First-principles data

According to DFT-PBEsol, Li₃La (space group Pm3̄m) has a heat of formation of 0.31 eV per atom.

Measurements on Ti (hex, P63/mmc) at ambient pressure find a density of 4.51 g/cm³. Measurements on Ti (ω, P6/mmm) at ambient pressure find a = 4.625, c = 2.813 Å. At the DFT-PBEsol level, Ti (space group P6/mmm) (at 8 GPa) shows an a-axis length of 4.421 Å, a lattice constant c of 2.748 Å, a crystal density of 5.125 g cm⁻³, a ⟨dNN⟩ of 2.618 Å, a shortest Ti–X distance (X in the first shell) of 2.553 Å and a d_max from Ti to its first coordination shell of 2.899 Å.

When Ag (Fm-3m) at ambient pressure is measured, the longitudinal speed of sound is 3700 m/s (298 K, approximate typical value), the transverse speed of sound is 1.61 km/s (isotropic) and the Debye temperature is 216 K (290 K, from elastic constants). When Ag (fcc, Fm-3m) at ambient pressure is measured, the Poisson's ratio is 0.38. According to DFT-PBEsol, Ag (pressure: 6 GPa) has a Voigt-Reuss-Hill Poisson ratio ν_VRH of 0.370, a longitudinal sound velocity vl (polycrystalline) of 4.350 km s⁻¹, a S-wave velocity of the polycrystalline material of 1.977 km s⁻¹ and a Debye temperature (elastic) of 263.6 K.

At the PBE+rVV10L level, VMoSi (space group F-43m) (on the lattice of VCoSi) shows an electronic DOS in a window of about ±0.2 eV centered on the Fermi energy of 0.691 states/eV per atom, a mean Fermi speed of 3.526 10⁵ m/s, a spin polarisation near the Fermi level of 26.93 % and a maximum spin magnetic moment on a single atom of 0.965 Bohr magnetons.

According to DFT-PBEsol, WSiC₂ (space group P4̄m2) has a crystal density of 8.432 g cm⁻³, a ⟨dNN⟩ of 1.933 Å, an a-axis length of 3.152 Å, a lattice constant c of 9.354 Å and an average of the 4 shortest interatomic distances from the W site of 2.024 Å.

According to DFT-PBEsol, Rb₂ICl (space group P4/mmm) has a crystal density of 3.236 g cm⁻³, a ⟨dNN⟩ of 3.496 Å, a Cl–neighbour distance averaged over the 6 closest atoms of 3.497 Å and an I–neighbour distance averaged over the 6 closest atoms of 3.497 Å.

According to DFT-PBEsol, SiGe (space group P-3m1) (+2% biaxial strain in the (0001) plane) has a GH of 50.74 GPa, a Young's modulus (Voigt–Reuss–Hill average) of 122.4 GPa, an elastic modulus C11 of 140.9 GPa, an elastic modulus C12 of 36.57 GPa, an elastic modulus C13 of 24.73 GPa and an elastic modulus C33 of 172.9 GPa.

When ZnSe (zincblende, F-43m) is measured, the highest zone-centre phonon is 207 cm⁻¹ (Raman scattering). At the DFT-PBEsol level, wurtzite ZnSe (remark: without LO-TO splitting) shows a highest-frequency Γ mode without LO–TO splitting of 214 1/cm.

According to GW (G0W0@PBEsol), ZrPtGe (space group F-43m) (at 6 GPa) has a calculated band gap of 1.58 eV.

At the r2SCAN+SOC level, WRu₂Ag (space group Fm3̄m) shows an electronic DOS in a window of about ±0.2 eV centered on the Fermi energy of 0.915 states/eV per atom and a mean Fermi speed of 3.222 10⁵ m/s.

Experiment gives RbI (Fm-3m) a longitudinal speed of sound of 2.245 km/s (298 K), a transverse speed of sound of 1.16 km/s (B1, polycrystal) and a Debye temperature of 103 K (0 K). According to DFT (LDA), rock-salt RbI (space group Fm-3m) has a longitudinal sound velocity vl (polycrystalline) of 2.427 km s⁻¹, a S-wave velocity of the polycrystalline material of 1.264 km s⁻¹ and a Debye temperature (elastic) of 118.6 K.

According to r2SCAN+rVV10, RbInTe2 (space group I4/mcm) has a calculated smallest direct gap of 1.671 eV.

According to DFT-PBEsol, Cu₂RhAg (space group P3m1) (in the Ru₂RhAg lattice) has a ρ0λ within the basal plane of 6.915 10⁻¹⁶ Ω m² and a c-axis resistivity scaling figure of merit (ρ0λ) of 14.02 10⁻¹⁶ Ω m².

At the SevenNet-0 (machine-learned potential) level, In₂GaPAs₂ (space group I4̄m2) shows a lowest optical-branch frequency at the BZ center (negative for an imaginary mode) of 63.15 1/cm.

At the DFT-PBE level, MgCdSe₂ (space group R3̄m) (in the MgZnSe₂ lattice) shows an average electron effective mass of 0.24 m0.

At the DFT-PBEsol level, Nb₂WCN₂ (space group P6̄m2) shows a cell volume per atom of 10.6 Å³/atom.

According to TPSS, Ba2ZnN2 (space group I4/mmm) has a hole effective mass mh* harmonically averaged over directions of 0.689 m0.

Measurements on KCl (Fm-3m) find a shear modulus of 10.5 GPa (isotropic-solid value), a Young's modulus of 25 GPa (cubic, 293 K, polycrystalline average calculated from single-crystal elastic data), a C11 of 40.5 GPa (298 K, isothermal), a C12 of 6.9 GPa (295 K) and a C44 of 6.2 GPa (rock-salt, single crystal, 293 K). At the DFT-PBEsol level, KCl shows a hole effective mass mh* harmonically averaged over directions of 1.588 m0, a GH of 10.00 GPa, a Young's modulus (Voigt–Reuss–Hill average) of 25.46 GPa, an elastic modulus C11 of 43.67 GPa, an elastic modulus C12 of 6.14 GPa and an elastic modulus C44 of 6.38 GPa.

At the DFT (LDA) level, ScInN2 (space group P4/mmm) (+5.4% shear strain between [001] and [110]) shows an elastic strain energy of 14.19 meV per atom and a shear stress of 7.211 GPa.

At the PW91 level, NiSe (space group P6₃/mmc) (in the NiS lattice) shows a net magnetic moment μ of 0.00 μB/atom.

Measurements on HgTe (zincblende, F-43m) at ambient pressure find a bulk modulus of 42.3 GPa. According to DFT-PBEsol, coloradoite (HgTe) (pressure: 4 GPa) has a bulk elastic modulus of 63 GPa.

At the WC level, NaCl shows an average electron effective mass of 0.40 m0.

At the PET-OMat-S (machine-learned potential) level, NiCuAl2 (space group P4/mmm) (on the lattice of PtCuAl2) (remark: without LO-TO splitting) shows a highest-frequency Γ mode without LO–TO splitting of 285 1/cm.

According to DFT-PBEsol, antiperovskite MgCNi₃ (biaxially strained by -1% in the (001) plane) has a c-axis resistivity scaling figure of merit (ρ0λ) of 10.88 10⁻¹⁶ Ω m², an elastic strain energy of 2.645 meV per atom and a mean biaxial stress (tension positive) of -4.114 GPa.